Compound  Space group  System  Method  Remark  Result  observed
CdZn₇Se₈  F4̄3m, No. 216  -  DFT (r2SCAN)  -  V/N 23.5 Å³ per atom  -
ScSbO3  R-3  -  hybrid DFT (HSE06)  -  theoretical minimum direct band gap 4.92 eV  -
Ge₂Te₃  P3̄1m, No. 162  -  r²SCAN+rVV10  -  modulus of elasticity in shear 10 GPa; Young's modulus 24 GPa  -
YGeTe₃  Cmc2₁, No. 36  temperature: 300, mass of: Ge, mass: 207.0  Boltzmann equation in r²SCAN+rVV10, with Ge's mass set to 207  -  orientation-averaged phonon thermal conductivity at 300 K from the Boltzmann transport equation using r²SCAN and a modified mass for one element 2.57 W/(m K); largest principal value of the r2SCAN BTE lattice thermal conductivity tensor at 300 K with the mass of one element artificially altered 3.42 W/(m K); lattice thermal conductivity along the least conductive direction at 300 K (BTE, r2SCAN, one element's atomic mass modified) 0.91 W/(m K); κ_lat anisotropy ratio (max/min) at 300 K from the r2SCAN phonon BTE with mass substitution on a single element 3.75; r2SCAN BTE isotope-pure κ_ph at T = 300 K, averaged over directions, with one element assigned a different mass 2.62 W/(m K); average phonon linewidth-to-frequency ratio at 300 K from the r2SCAN Boltzmann transport equation with the mass of one element modified 1.02 %  -
CaSc₂BC₃  Cmcm, No. 63  -  DFT (r2SCAN)  -  modulus of elasticity in shear 57 GPa; Young's modulus 147 GPa  -
Fe₂RuTe₃Se₃  Pmn2₁, No. 31  (021) slab, without spin polarization  r²SCAN+rVV10  may be polar  γ_surf 1.20 J m⁻²  -
CoCu6Ga3  P4/mmm  (110) surface  DFT (r2SCAN)  -  work function 4.76 eV  -
Mg₆ZnC₃  Ia3̄, No. 206  -  DFT (r2SCAN)  -  V/N 16.2 Å³ per atom  -
Pb₂ZrTiO₆  P4mm, No. 99  -  hybrid DFT (HSE06)  -  theoretical band gap 3.46 eV  -
ThV₄O₁₂  Pbcn, No. 60  (001) slab  DFT (r2SCAN)  -  γ_surf 0.50 J m⁻²  -
Ag₂TaNbO₆  R3, No. 146  -  r²SCAN, on the structure from HSE06  -  optical relative permittivity at the r²SCAN level 5.88  -
KTe₂  I4/mmm, No. 139  -  r²SCAN+rVV10  -  enthalpy of formation -0.67 eV/atom  -
PbGe₂Te₃  P3m1, No. 156  temperature: 900, bands: hse06, carriers: electrons, doping: 19  r²SCAN's bands fitted to HSE06's (with spin-orbit coupling)  -  HSE06 band gap of the underlying bands, including spin–orbit coupling 0.58 eV  -
MgBeS₂  Pna2₁, No. 33  (120) slab  DFT (r2SCAN)  -  γ_surf 0.59 J m⁻²  -
beta-Ti3Au  Pm-3n  -  DFT (r2SCAN)  -  modulus of elasticity in shear 77 GPa; Young's modulus 196 GPa  -
Ga₄HfSe₆  R3̄m, No. 166  -  r²SCAN+D4  -  compression modulus 30 GPa  -
TiTaO₄  P4̄2₁m, No. 113  -  r²SCAN+U  -  magnetization M 0.00 μ_B/atom  -
Cs₂CdSnTe₄  I4̄2m, No. 121  -  r²SCAN+rVV10  -  ρ_calc 5.39 g cm⁻³; E_compound − E_competing phases -26 meV per atom; cohesive energy per atom 2.87 eV/atom  -
CuBe₂BSe₄  I4̄2m, No. 121  (103) slab  r²SCAN+rVV10  -  γ_surf 0.81 J m⁻²  -
BaNiO₂  Cmcm, No. 63  temperature: 600, bands: hse06, carriers: holes, doping: 19  strained cells' levels (r²SCAN, without spin-orbit coupling)  -  hole deformation potential 3.5 eV  -
NF₃  P1̄, No. 2  -  r²SCAN+rVV10  -  magnetization M 0.00 μ_B/atom  -
Zr₃Nb₃O₃N₇  Cm, No. 8  -  SCAN  -  ρ_calc 5.37 g cm⁻³  -
DyNiSi  Pnma  -  DFT (r2SCAN)  -  ρ_calc 8.22 g cm⁻³; E_compound − E_competing phases -22 meV per atom; Fermi-level density of states 0.57 per eV per atom  -
β-Cu₃Sb  -  -  r²SCAN, from the Fermi surface  -  ⟨ω_p⟩ 4.79 eV  -
Ca₂AlTaN₄  I4̄, No. 82  -  hybrid DFT (HSE06)  -  V/N 14.4 Å³ per atom  -
La₂Si₂As₂P₃H  P2₁, No. 4  (102) slab  DFT (r2SCAN)  -  γ_surf 0.62 J m⁻²  -
Cu₆BeSe₂  P4̄m2, No. 115  -  DFT (PBEsol)  -  ρ_calc 7.27 g cm⁻³; E_compound − E_competing phases 138 meV per atom; Fermi-level density of states 0.21 per eV per atom  -
TeS₂O₈  C2/c, No. 15  -  a learned potential, harmonic, on a structure that the potential relaxed and DFT didn't  -  lowest Γ-point optical phonon frequency from a machine-learned potential (negative if imaginary) 46 cm^-1; ω_max(Γ) (MLIP, no LO-TO splitting) 1360 cm^-1; MLIP-predicted frequency of the softest cell-doubling mode (negative for an unstable mode) 20 cm^-1; most negative phonon frequency (MLIP, 0 if no imaginary modes) 0 cm^-1; highest phonon frequency from a machine-learned interatomic potential 1404 cm^-1; average phonon frequency from a machine-learning interatomic potential 510 cm^-1  -
perovskite SmScO₃  -  -  DFT (r2SCAN)  -  lattice thermal conductivity along the a axis at 300 K from the Boltzmann transport equation with r2SCAN 4.52 W/(m K); r2SCAN lattice thermal conductivity κ_L in the b direction at 300 K from the phonon Boltzmann equation 4.21 W/(m K); lattice thermal conductivity along the c axis at 300 K (BTE, r2SCAN) 5.00 W/(m K); MFP below which phonons contribute 50% of κ_lat at 300 K (r²SCAN, BTE) 65.2 nm; isotopically pure average lattice thermal conductivity at 300 K (r2SCAN, BTE) 4.64 W/(m K); Γ_4ph/Γ_total of heat-carrying phonons at 300 K (r2SCAN, BTE) 11.0 %  -
TaIrB₂  P6̄m2, No. 187  (101̄0) slab  DFT (PBEsol)  -  γ_surf 2.09 J m⁻²  -
MnPo  F4̄3m, No. 216  -  r²SCAN+rVV10  -  modulus of elasticity in shear 9 GPa; Young's modulus 26 GPa  -
NiAs-type AlAs  P63/mmc  -  DFT (r2SCAN)  -  V/N 18.1 Å³ per atom  AlAs (F-43m): volume 22.67 Å³/atom (diffraction)